First-principles data

rhombohedral Pb$_{4}$Sn$_{3}$Se$_{7}$ [#160] by MACE-MPA-0 (machine-learned potential) => elastic Debye temperature 185.3 K
monoclinic ordered In$_{0.5}$Ga$_{0.5}$As$_{0.25}$Sb$_{0.75}$ [#8] by PET-OMat-S+D3(BJ) (machine-learned potential) => elastic Debye temperature 221.6 K
In2PAs [C2] by DFT-PBE (remark: doubtful) => elastic Debye temperature 239.7 K
trigonal ordered Cd$_{0.25}$Mg$_{0.75}$S$_{0.75}$Te$_{0.25}$ [#156] by DFT-PBEsol => elastic Debye temperature 244.1 K
orthorhombic NaAs [#19] by DFT-PBEsol => elastic Debye temperature 195.7 K
tetragonal TaVC$_{2}$ [#123], cell parameters taken from TaNbC$_{2}$ by DFT-PBE => elastic Debye temperature 609.8 K
B1 AlN by DFT (r2SCAN) => elastic Debye temperature 1223 K [experiment: AlN (wurtzite, P63mc): Debye temperature = 962 K (for T < 300 K)]
cubic TmLi$_{2}$In [#225], cell parameters taken from TmAu$_{2}$In by DFT-PBEsol => elastic Debye temperature 241.6 K
monoclinic Sn$_{4}$Ge$_{3}$Si$_{5}$ [#8] by PET-OMAD-S (machine-learned potential) => elastic Debye temperature 268.5 K
orthorhombic ordered Si$_{0.5}$Ge$_{0.5}$ [#51] by GFN1-xTB (tight binding) => elastic Debye temperature 382.5 K
Ge3Sn [Cm] by GFN1-xTB (tight binding) => elastic Debye temperature 261.1 K
Mg2YCSb [P4/mmm] by DFT-PBEsol => elastic Debye temperature 456.1 K
tetragonal WP [#109] by DFT-PBE => elastic Debye temperature 427.1 K [experiment: WP (Pnma): Debye temperature = 472 K (single crystal, calorimetric, low-temperature specific heat)]
monoclinic LaLuF$_{6}$ [#10] by DFT-PBE => elastic Debye temperature 305.4 K
HfNbC2 [P4/mmm] by DFT-PBE => elastic Debye temperature 628.6 K
tetragonal ordered In$_{0.5}$Ga$_{0.5}$N [#115] by DFT-PBEsol => elastic Debye temperature 468.5 K
RhNiAl2 [P4/mmm] by DFT-PBE => elastic Debye temperature 480.1 K
tetragonal ordered CdS$_{0.4}$Se$_{0.2}$Te$_{0.4}$ [#119] by DFT-PBE => elastic Debye temperature 181.3 K
OsPSb [Pmn21] by DFT-PBE => elastic Debye temperature 405.5 K
hexagonal WN [#186] by rev-vdW-DF2 => elastic Debye temperature 342.3 K
cubic GdPt$_{3}$ [#221] by DFT-PBEsol => elastic Debye temperature 272.9 K
ZrMoN2 [R-3m] by DFT-PBE => elastic Debye temperature 569.6 K
trigonal MoWCO [#156] by DFT-PBE => elastic Debye temperature 392.4 K
orthorhombic HfTaSi [#62] by DFT-PBEsol => elastic Debye temperature 361.7 K
NbVC2 [P4/mmm] by DFT-PBEsol => elastic Debye temperature 853.1 K
trigonal Ga$_{3}$As$_{2}$P [#156] by DFT-PBEsol => elastic Debye temperature 361.4 K
B2 HfPt by DFT-PBEsol (remark: doubtful) => elastic Debye temperature 178.4 K
tetragonal ordered AlAs$_{0.5}$Sb$_{0.5}$ [#115] by DFT-PBEsol => elastic Debye temperature 322.1 K
orthorhombic TiAl$_{3}$ [#25] by MACE-MPA-0 (machine-learned potential) => elastic Debye temperature 487.6 K [experiment: TiAl3 (I4/mmm): Debye temperature = 681 K (single crystal, 295 K, from elastic constants, ultrasonic velocities)]
orthorhombic ordered In$_{0.25}$Ga$_{0.75}$P$_{0.75}$Sb$_{0.25}$ [#25] by PET-OMat-S (machine-learned potential) => elastic Debye temperature 311.1 K
orthorhombic ordered AlAs$_{0.875}$Sb$_{0.125}$ [#25] by PET-OMat-S (machine-learned potential) => elastic Debye temperature 365.9 K
tetragonal Li$_{2}$ZnSnS$_{4}$ [#121] by MACE-MPA-0 (machine-learned potential) => elastic Debye temperature 302.9 K